DFT results

1. Hf$_2$SnS$_2$Se$_4$ in P3m1, #156, [11-20] axis strained uniaxially by -2%: rVV10 (remark: without LO-TO splitting) highest zone-center phonon frequency 312 cm-1
2. TaBiO$_5$ in P4/n, #85: r²SCAN (remark: doubtful) mean electronic relative permittivity 6.253, long-wavelength refractive index (mean over directions) 2.501
3. In$_4$As$_3$Bi in P-43m, #215: LAK volume 33 Å³/atom
4. Cs$_2$AgBiCl$_6$ double perovskite in Fm-3m, #225: evGW0@r²SCAN calculated band gap 3.7 eV; vs expt.: optical gap 2.77 eV (at an unstated temperature)
5. NbTaW4 in Cmmm: LAK volume 17 Å³/atom
6. Ga$_4$PAs$_2$Sb in I-4, #82, uniaxial [110] strain of -3%, laterally clamped: GFN1-xTB (tight binding) energy relative to the unstrained cell 7.765 meV/atom, uniaxial stress, positive in tension -3.479 GPa
7. TiRhNi2 in I4/mmm: GGA-PBEsol bulk modulus 223 GPa
8. GdScCu$_2$O$_2$Te$_2$ in P4mm, #99: HSE calculated band gap 1.2 eV
9. PdIn$_2$ in P4/nmm, #129: mBEEF density of states within about 0.2 eV of the Fermi level 0.253 states/eV per atom
10. RbNaCdF$_6$ in P312, #149: PET-MAD-S 1.6 (machine-learned potential) lowest optical phonon at the zone centre (negative if imaginary) 66.88 cm⁻¹
11. Mo$_2$TiC$_3$ in I4/mmm, #139: GGA-PBEsol formation energy -0.3 eV/atom
12. Cu$_3$TaS$_3$Te in R3m, #160: GGA-PBEsol mean electron effective mass 1.19 m_e
13. Sc2AuGa3 in P3m1: HSE volume 18 Å³/atom
14. NbSi$_3$CGe$_3$ in R3m, #160: r²SCAN formation energy 0.2 eV/atom
15. La$_2$PtGa$_3$ in Imm2, #44: TM (remark: doubtful: it includes the strain energy of another functional's geometry) formation energy -0.8 eV/atom
16. HfFe5 in Cmmm: r²SCAN density of states within about 0.2 eV of the Fermi level 0.723 states/eV per atom, spin polarisation near the Fermi level -46.66 %, largest spin moment on one atom 2.734 μB